DFT results

tetragonal zirconium monosulfide [P4/nmm], -1% axial strain in the [100] direction by vdW-DF3-opt1 -> mean atomic volume 17.6 Å3/atom; vs experimental value: unstrained ZrS (P4/nmm): volume 19.88 Å³/atom (diffraction)
Ti2SiGeO8 [I-4m2] by HSE06 -> mean atomic volume 10.0 Å3/atom
orthorhombic titanium cobalt palladium germanide Ti2CoPd3Ge3 [Amm2] by SevenNet-l3i5 (machine-learned potential) -> mean atomic volume 15.3 Å3/atom
PbTe [Pm-3m], at 1.5 GPa by HSE06 -> mean atomic volume 30.3 Å3/atom; vs experimental value: PbTe (Fm-3m) at ambient pressure: volume 29.18 Å³/atom (diffraction)
orthorhombic sodium nickel sulfide Na2NiS2 [Ibam] by r2SCAN (remark: not the ground state; doubtful) -> mean atomic volume 19.6 Å3/atom
monoclinic CsVAs2O7 [C2] by PBEsol -> mean atomic volume 18.7 Å3/atom
C12H8AgN5O3 [C2] by PET-OMat-S+D3(BJ) (machine-learned potential) -> mean atomic volume 10.8 Å3/atom; vs experimental value: volume 11.46 Å³/atom (293 K, diffraction)
tetragonal Hf2Ni2Au intermetallic [P4/mbm] by SevenNet-l3i5 (machine-learned potential) -> mean atomic volume 16.2 Å3/atom
tetragonal SbGaO2Se [P4mm], -0.75% (001) biaxial strain by HSE06 -> mean atomic volume 16.2 Å3/atom
orthorhombic RuCoNi2 intermetallic [Imm2], +0.75% axial strain in the [001] direction by PET-OMat-S (machine-learned potential) -> mean atomic volume 11.7 Å3/atom
hexagonal tantalum niobium nitride Ta2NbN3 [P-6], -0.75% (0001) biaxial strain by r2SCAN -> mean atomic volume 11.3 Å3/atom
tetragonal TaRu4Al3 intermetallic [P4/mmm] by HSE06 -> mean atomic volume 13.8 Å3/atom
rhombohedral Cr3Ru4Zn intermetallic [R-3m] by PBEsol -> mean atomic volume 12.7 Å3/atom
tetragonal MnPd intermetallic [P4/mmm], +1% (001) biaxial strain by r2SCAN (remark: not the ground state) -> mean atomic volume 15.1 Å3/atom; vs experimental value: unstrained MnPd (P4/mmm): volume 14.84 Å³/atom (diffraction)
tetragonal NbV4Rh5 intermetallic [P4/mmm] by PBEsol -> mean atomic volume 13.7 Å3/atom
rhombohedral cesium cadmium scandium chloride Cs4CdSc2Cl12 [R-3m] by r2SCAN -> mean atomic volume 29.9 Å3/atom
triclinic hafnium zirconium palladium sulfide HfZrPdS6 [P1], -1% (010) biaxial strain by SevenNet-l3i5+D3(BJ) (machine-learned potential) -> mean atomic volume 20.1 Å3/atom
W2CoAg4Cu [P4/mmm] by r2SCAN -> mean atomic volume 15.4 Å3/atom
orthorhombic W2Pd3Pt3 intermetallic [C222] by r2SCAN -> mean atomic volume 15.0 Å3/atom
monoclinic niobium tantalum vanadium carbide NbTaV2C4 [C2/m] by PET-OMat-S (machine-learned potential) -> mean atomic volume 10.2 Å3/atom
PtZn2Ge [P63/mmc], +3% biaxial strain in the (0001) plane by PET-OMat-S (machine-learned potential) -> mean atomic volume 17.2 Å3/atom
Zn2ScPN4 [I-4] by MACE-MPA-0 (machine-learned potential) -> mean atomic volume 11.6 Å3/atom
monoclinic Ba2Ca2Zn2AsPBi2 [Cm], pressure: 1.5 GPa by PBEsol -> mean atomic volume 27.5 Å3/atom
La2Ir3CuAl4 [P-4m2] by r2SCAN -> mean atomic volume 18.8 Å3/atom
monoclinic Y3Cu2Pd2Ga4 intermetallic [Cm], +4.5% (001) biaxial strain by SevenNet-0 (machine-learned potential) -> mean atomic volume 19.3 Å3/atom
cubic In2Pb intermetallic [Fm-3m] by r2SCAN -> mean atomic volume 32.7 Å3/atom
triclinic Ti4CoNi3 intermetallic [P-1], P-1-type order, 38% pairs of dissimilar atoms by PET-OMat-S (machine-learned potential) -> mean atomic volume 13.6 Å3/atom
CoRh2Te2Se2 [Imma] by PBEsol -> mean atomic volume 19.9 Å3/atom
tetragonal calcium silver telluride CaAgTe2 [P4/mmm] by PBEsol -> mean atomic volume 27.6 Å3/atom
trigonal Mg3Zn3S4Se2 [P3m1], -2% axial strain in the [1-100] direction by PET-MAD-S 1.6 (machine-learned potential) -> mean atomic volume 22.1 Å3/atom
beta′-CuZn, +0.75% (111) biaxial strain by PET-OMAD-S (machine-learned potential) -> mean atomic volume 12.5 Å3/atom; vs experimental value: unstrained CuZn (Pm-3m): volume 12.77 Å³/atom (diffraction)
HfMnIr2 [Fm-3m] by OFR2 -> mean atomic volume 15.5 Å3/atom